First-principles data

Crystal; Space group; Method; Bulk modulus [GPa]; expt.
Mg2FeCo5As2; P4/mbm; DFT (r2SCAN); 130; -
CuKLa2Mo4O16; P1; DFT (r2SCAN); 48; -
Sr3Nb4O12; Cmmm; DFT (r2SCAN); 197; -
LaN5TaTi3; Pmmn; DFT (PBEsol); 249; -
In5Ti2; P4/mbm; DFT (r2SCAN); 80; -
K2S5SbV; P2_1/m; r²SCAN+rVV10; 16; -
CaN2Ti; Pmmn; DFT (r2SCAN); 131; -
AsN39Si20Zn20; P1; DFT (r2SCAN); 206; -
Y2O2S; P63/mmc; DFT (r2SCAN); 127; -
Ac2Te2O7; Fd-3m; DFT (r2SCAN); 139; -
Ge3I4Br2; P-3m1; r²SCAN+D4; 16; -
Ca4NiAu7; Pm; DFT (r2SCAN); 76; -
Al4CuNa3O8; P1; DFT (r2SCAN); 99; -
Ge6Hf2Nb4Sb5Te; P4mm; DFT (r2SCAN); 116; -
BaCuGeO; P4/nmm; r²SCAN+rVV10; 86; -
BeHg3S4; I-42m; DFT (r2SCAN); 67; -
CdF6Mg2; P-31m; DFT (PBEsol); 86; -
Al8Ba2La5NaZn16; P4/mmm; r²SCAN+rVV10; 41; -
ScSiTi; P-62m; DFT (r2SCAN); 110; -
Ca2Sn5Te8; P4/mmm; r²SCAN+rVV10; 43; -
pyrite-type N2Si; -; r²SCAN+rVV10; 355; bulk modulus 354 GPa
double perovskite La2MgO6Sn; -; DFT (r2SCAN); 148; -
AgInSe3Zn; Cm; r²SCAN+rVV10; 58; -
Cs2Ge2Si2O9; P-3; DFT (r2SCAN); 37; -